Simulation summary

At the PET-MAD-S 1.6 (machine-learned potential) level, Ag2HgGeS4 (I-4) shows a lowest optical-branch frequency at the BZ center (negative for an imaginary mode) of 22.39 1/cm.

At the GFN1-xTB (tight binding) level, wurtzite GaP (P6_3mc) shows an atomic volume of 23 Å^3/atom. Measurements on GaP (F-43m) find a volume of 20.24 Å³/atom (diffraction).